DFT results

PET-OMat-S (machine-learned potential) run on Bi₂Te₃ (Fdd2, no. 43), +1% biaxial strain in the (100) plane (remark: doubtful: it relaxed to a cell whose proportions differ from the given one's by over 8%) finished: strain energy E_s = 0.577 meV/atom, mean biaxial stress (tension positive) = 0.230 GPa
LDA run on CsLiTlBi (R3m, no. 160) finished: volume = 34.4 A^3/atom
r2SCAN run on IrPdGe₂Si₂ (R-3m, no. 166) finished: volume = 16.6 A^3/atom
r2SCAN+D3(BJ) run on SiP₂O₆F₂ (P-3, no. 147), -1.5% biaxial strain in the (0001) plane finished: effective mass of electrons = 0.54 m_0
rSCAN run on In₄NP₂Sb (P3m1, no. 156), P3m1 order with 10% unlike pairs (remark: doubtful: it includes the strain energy of another functional's geometry) finished: E_f = -0.07 eV atom⁻¹
CHGNet 0.3.0+D3(BJ) (machine-learned potential) run on AsS2 (C2/m) finished: volume = 21.2 A^3/atom
PBEsol run on ordered Al₀.₈₇₅In₀.₁₂₅As (P-3m1, no. 164) finished: reflectance at 589 nm = 59.52 %, index of refraction at 589 nm = 3.623, extinction coefficient at 589 nm = 3.798, index of refraction at 193 nm = 0.821, extinction coefficient at 193 nm = 2.781
PET-MAD-S 1.6 (machine-learned potential) run on Ta2Nb5 (I4/mmm) finished: bulk modulus = 113 GPa
r2SCAN+rVV10 run on antiperovskite Ca₃SnO, +0.75% biaxial strain in the (110) plane (remark: doubtful: the gap is so narrow that the bands may be crossed or inverted) finished: calculated minimum direct energy gap = 0.104 eV
vdW-DF2 run on HfFe4Zn2Ge (P4/mmm) (remark: doubtful: it relaxed to a cell whose proportions differ from the given one's by over 8%) finished: total magnetic moment per atom = 0.43 Bohr magnetons per atom
PBEsol run on V₂WGe₂ (P4/mbm, no. 127) finished: volume = 14.1 A^3/atom
PBEsol run on chalcopyrite AgInTe₂ (remark: doubtful: the gap is so narrow that the bands may be crossed or inverted) finished: calculated bandgap = 0.08 eV [expt.: band gap 1.03 eV]
OFR2 run on MnPd₇ (R-3m, no. 166) finished: total magnetic moment per atom = 0.00 Bohr magnetons per atom
PBEsol run on TaAs₂ (C2/m, no. 12), +1.5% uniaxial strain along [010] finished: strain energy E_s = 2.465 meV/atom, σ (uniaxial, tension positive) = 2.953 GPa
HSEsol run on TiAl₇ (Fm-3m, no. 225) finished: calculated bandgap = 0.00 eV
PBEsol+DMFT run on CoAg₂AuIn₂ (P3m1, no. 156), on the lattice of CoAg2CuIn2 finished: max. long-lived d moment (PM state) = 1.228 Bohr magnetons, largest equal-time local magnetic moment of any d shell = 1.661 Bohr magnetons, quasiparticle mass renormalisation = 3.393
r2SCAN run on Nb₁₀Pb₇ (P-31m, no. 162), -1.6% biaxial strain in the (0001) plane finished: average DOS within approximately ±0.4 eV of the Fermi level = 0.615 states/eV per atom, strain energy E_s = 6.250 meV/atom, mean biaxial stress (tension positive) = -2.894 GPa
PET-OMat-S (machine-learned potential) run on Co₆Pt₂SiGe₃ (P3m1, no. 156) finished: bulk modulus = 156 GPa
LDA run on Ga3PAs2 (C2/m), C2/m order with 50% unlike pairs (remark: doubtful: it includes the strain energy of another functional's geometry) finished: energy relative to the C2/m ordering with 56% unlike pairs = -4.177 meV/atom
PBEsol run on Ru₆Al₅Si (Cmmm, no. 65) (remark: without LO-TO splitting) finished: top zone-centre optical mode = 362 1/cm
r2SCAN run on Ca₂AgPd₃Al₄ (P-4m2, no. 115), on the lattice of Sr2AgPd3Al4 finished: average DOS within approximately ±0.2 eV of the Fermi level = 0.478 states/eV per atom
WC run on Fe₄Ir₂GaGe (P-4m2, no. 115) finished: average DOS within approximately ±0.2 eV of the Fermi level = 0.539 states/eV per atom, electron spin polarization in an energy window around E_F = -25.29 %, maximum local spin moment = 2.812 Bohr magnetons
PBEsol run on NpAsTe (P4/nmm, no. 129), +2% uniaxial strain along [001] finished: total magnetic moment per atom = 1.20 Bohr magnetons per atom
PBEsol run on Fe2Mn (C2/m) finished: average DOS within approximately ±0.4 eV of the Fermi level = 1.161 states/eV per atom, G_H = 161.7 GPa, polycrystalline Young's modulus (Hill) = 394.0 GPa, maximum local spin moment = 1.423 Bohr magnetons, Poisson's ratio ν_H in the Hill approximation = 0.218, longitudinal wave velocity of the polycrystalline aggregate = 7.096 km s⁻¹